crystal & space group & system & theory & remark & result & experimental value \\
\hline
LaGaSe3 & Imma & - & DFT-PBE & - & volume 25.8 Å³/atom & - \\
O$_6$Pb$_2$SiTi & P4/mmm & - & mBJ & - & hole mass (harmonic mean over directions) 0.515 m_e & - \\
GaN$_4$ScY$_2$ & R3m & - & DFT-PBEsol & - & lattice constant a 3.287 Å; lattice constant c 31.43 Å; density 5.901 g/cm³; mean distance to the nearest neighbour 2.285 Å & - \\
PtNi3GeSi3 & Pm & - & PET-OMat-S (machine-learned potential) & - & energy of formation -0.47 eV/atom & - \\
AlNiO$_6$Y$_2$ & R$\bar{3}$ & -2% biaxial strain parallel to (0001) & SevenNet-0 (machine-learned potential) & - & volume 10.6 Å³/atom & - \\
Hg$_3$STe$_5$Zn$_3$ & P3m1 & - & revPBE & - & volume 33.1 Å³/atom & - \\
C$_2$CdSc$_4$Sn & P$\bar{6}$m2 & - & DFT (LDA) & - & volume 17.4 Å³/atom & - \\
alpha-tin & - & - & PBE+SOC & - & volume 37.4 Å³/atom & volume 34.19 Å³/atom (diffraction) \\
Cd2Sn4S3Se3 & P2/m & on the lattice of Pb2Sn4S3Se3 & DFT-PBE & - & calculated smallest direct gap 0.203 eV & - \\
Cu2PF & P-4m2 & - & DFT-PBE & - & density 4.994 g/cm³; mean distance to the nearest neighbour 2.207 Å; lattice constant a 3.008 Å; lattice constant c 6.508 Å; mean distance from the P site to its 4 nearest neighbours 2.232 Å & - \\
MnPd & R$\bar{3}$m & - & DFT-PBE & not the ground state & volume 15.2 Å³/atom & MnPd (P4/mmm): volume 14.84 Å³/atom (diffraction) \\
antimony arsenide (SbAs) & C2 & - & DFT (LDA) & doubtful: it includes the strain energy of another functional's geometry & energy relative to the R3m order 56.06 meV/atom & - \\
HfZr2SiO8 & Pmmm & - & RPBE & - & hole mass (harmonic mean over directions) 2.643 m_e & - \\
InB2AlP4 & Amm2 & +2% uniaxial strain along [001] & HSE06@PBE & - & calculated band gap 0.90 eV & - \\
HfNW & P31m & +2.4% biaxial strain parallel to (11$\bar{2}$0) & SevenNet-0 (machine-learned potential) & - & energy relative to the unstrained cell 14.64 meV/atom; mean in-plane stress, positive in tension 6.860 GPa & - \\
BiSb & P63mc & - & DFT-HSE06 & - & calculated band gap 0.00 eV & - \\
IrCoNi2Si4 & Pm & +1.2% biaxial strain in the (001) plane & PET-OMat-S (machine-learned potential) & - & volume 12.8 Å³/atom & - \\
CoSe$_4$V & Cmmm & - & DFT (LDA) & - & density of states within about 0.2 eV of the Fermi level 0.801 states/eV per atom & - \\
alpha-gallium oxide & - & - & HSE06@PBE & - & calculated smallest direct gap 4.601 eV & smallest direct gap 5.3 eV (α (corundum)) \\
Ge$_2$Sc$_2$Te$_5$ & P$\bar{3}$m1 & +2% biaxial strain parallel to (0001) & rev-vdW-DF2 & - & strain normal to the (0001) plane -1.452 % & - \\
lead fluoride (PbF$_2$) & P4$_2$/mnm & at 2.5 gigapascals & DFT-PBEsol & doubtful & lowest optical phonon at the zone centre (negative if imaginary) -43.15 cm⁻¹ & - \\
ordered Hf$_{0.25}$Zr$_{0.75}$S$_2$ & Amm2 & - & DFT-PBEsol & - & density 4.920 g/cm³; mean distance to the nearest neighbour 2.529 Å; lattice constant a 4.361 Å; lattice constant b 8.709 Å; lattice constant c 12.60 Å; mean distance from the S site to its first shell of neighbours 2.800 Å & - \\
beta-Si3N4 & P63/m & -2% biaxial strain in the (0001) plane & GFN1-xTB (tight binding) & - & mean electron mass 1.42 m_e & Si3N4 (amorphous): electron mass 0.5 m_e (film, approximate value) \\
Cs$_2$MnTe$_2$ & Ibam & -4.5% uniaxial strain parallel to [010] & MACE-MPA-0 (machine-learned potential) & - & energy relative to the unstrained cell 6.266 meV/atom; uniaxial stress, positive in tension -1.090 GPa & - \\